DFT results

Crystal, Symmetry, Case, Method, Remark, Result, lab value
CuAgHgSnSe₂Te₂, C2, +1.6% biaxial strain in the (010) plane, r²SCAN, -, min. optical phonon freq. at Γ (imag. as negative) 20.19 1/cm, -
Lu₂PtPd, Fm3̄m, -, r²SCAN, without LO-TO splitting, highest optical phonon frequency at Γ 130 1/cm, -
CaZn3Se4, P-43m, -, r²SCAN, -, calculated direct band gap 1.878 eV, -
InGeSb, P6₃mc, -, PET-MAD-S 1.6 (machine-learned potential), -, cell volume per atom 27 Å^3/atom, -
Al₃As₂Sb, I4̄m2, -3% biaxial strain in the (001) plane, WC, -, calculated direct band gap 1.102 eV, -
HfTiMnPd, P4mm, -, HSE06, -, E_form -0.2 eV/atom, -
Ge₃Ga₃Sb₃Se₂S, P31m, -, rVV10, -, bulk modulus B 33 GPa, -
Pd₇Cu, Fm3̄m, -, EAM (force field), -, cell volume per atom 14 Å^3/atom, -
AuAlS₂, C2/c, -1.5% biaxial strain in the (001) plane, GW (G0W0@HSE06), -, calculated electronic band gap 1.5 eV, -
AgPdAl₂, Fm3̄m, -, r²SCAN-L, doubtful, average electron speed at the Fermi level 12.57 10⁵ m/s, -
SnO₂, Pbca, +1.5% biaxial strain in the (001) plane, optPBE-vdW, -, cell volume per atom 12 Å^3/atom, unstrained SnO2 (P42/mnm): volume 11.92 Å³/atom (diffraction)
Ir4PdPt3, I4/mmm, -, PBEsol, without LO-TO splitting, highest optical phonon frequency at Γ 226 1/cm, -
orthorhombic SrCuO₂, -, at 2.5 GPa, r²SCAN, -, unit cell dimension a 3.536 Å; lattice parameter b 16.08 Å; unit-cell edge length c 3.906 Å; volumetric mass density 5.478 g/cc; mean nearest-neighbour (NN) spacing 2.028 Å; minimum distance from Sr to its nearest neighbors 2.465 Å, "SrCuO2 (Cmcm) at ambient pressure: density 5.32 g/cm³ (single crystal, X-ray density); SrCuO2 (orthorhombic, zigzag Cu-O chains, Cmcm): a = 3.574, b = 16.332, c = 3.911 Å (powder X-ray diffraction, on the paper's own axes)"
Hf₂Si, P6₃/mmc, -, HSE06, -, density of states within about 0.2 eV of the Fermi energy 0.249 states/eV per atom, -
Ca₂Rh₃P, R3̄m, -, r²SCAN+D3(BJ), -, density of states within about 0.2 eV of the Fermi energy 0.461 states/eV per atom, -
LaSeF, P6̄m2, -, r²SCAN, -, Debye temperature derived from elastic moduli 317.1 K, -
2H-CuAlO₂, -, -0.8% biaxial strain in the (10-10) plane, HSE06, -, unit-cell edge length c 11.20 Å; volumetric mass density 5.168 g/cc; mean nearest-neighbour (NN) spacing 1.859 Å; minimum distance from O to its nearest neighbors 1.847 Å; maximum first-shell O–neighbour separation r_max 1.910 Å; perpendicular strain ε_⊥ along the (101̄0) normal 0.436 %, "unstrained CuAlO2 (P63/mmc): a = 2.863, c = 11.314 Å; unstrained CuAlO2 (delafossite, R-3m): density 5.06 g/cm³"
SrLaAg₂Ge₂, P3̄m1, -, r²SCAN+SOC, -, E_form -0.6 eV/atom, -
Cd₂As₃P, C2, -, evGW0@PBEsol, -, calculated electronic band gap 0.8 eV, -
In3AlP3Sb, R3m, +1.12% shear strain between [0001] and [11-20], PBEsol, -, calculated electronic band gap 0.0 eV, -
AlAs, P42/mnm, -1.2% uniaxial strain along [110], optPBE-vdW, -, strain energy E_s 0.781 meV/atom; uniaxial stress (tension positive) -0.813 GPa, -
Ca₂LaSe₃, C2/m, -, N12, -, density of states within about 0.4 eV of the Fermi energy 0.528 states/eV per atom, -
InGa₅P₃Sb₃, P3m1, at 3 GPa, PBEsol, -, min. optical phonon freq. at Γ (imag. as negative) 19.98 1/cm, -
YNiB₂, Amm2, at 4 GPa, HISS, -, calculated electronic band gap 0.0 eV, -
Rh₂CuGa, Fm3̄m, -, WC, -, density of states within about 0.2 eV of the Fermi energy 1.004 states/eV per atom; average electron speed at the Fermi level 3.442 10⁵ m/s, -
Cr₂Ru₃Ir₃, Fmmm, -, PBEsol, -, ν_VRH 0.245; longitudinal sound speed in the polycrystalline material 6.253 km s⁻¹; polycrystalline transverse sound velocity 3.634 km s⁻¹; Debye temperature derived from elastic moduli 508.1 K, -
W₅MoSi₂, P4̄m2, -, r²SCAN, -, cell volume per atom 15 Å^3/atom, -
Sr₂SnO₄, Cmce, -, HSE06, -, calculated electronic band gap 4.6 eV, "optical gap 4.6 eV (roughly, at an unstated temperature, by optical absorption)"
ZnAlGaSe₃Te, P1, -, PBEsol, -, "hole eff. mass (directional harmonic avg.) 0.286 m_e; modulus of rigidity (Hill average) 23.85 GPa; modulus of elasticity (Hill average) 59.68 GPa; highest phonon frequency at q = 0 for the cell used in the calculation 353.9 1/cm; E_mix (ref. ZnAl₂Se₃Te and ZnGa₂Se₃Te, both P1) 1.460 meV/atom; ν_VRH 0.251", -
L12 CrPd3, Pm-3m, +6.75% shear strain between [110] and [001], PBEsol+DMFT, not the ground state, max. long-lived d moment (PM state) 4.285 Bohr magnetons; largest equal-time local magnetic moment of any d shell 4.380 Bohr magnetons, -
CsRb₂InBr₄, P2/m, +1.2% uniaxial strain along [010], HSE06, -, calculated direct band gap 4.118 eV, -
Au₂HPS₄, P1, +3% biaxial strain in the (001) plane, SOGGA11-X, -, calculated electronic band gap 4.9 eV, -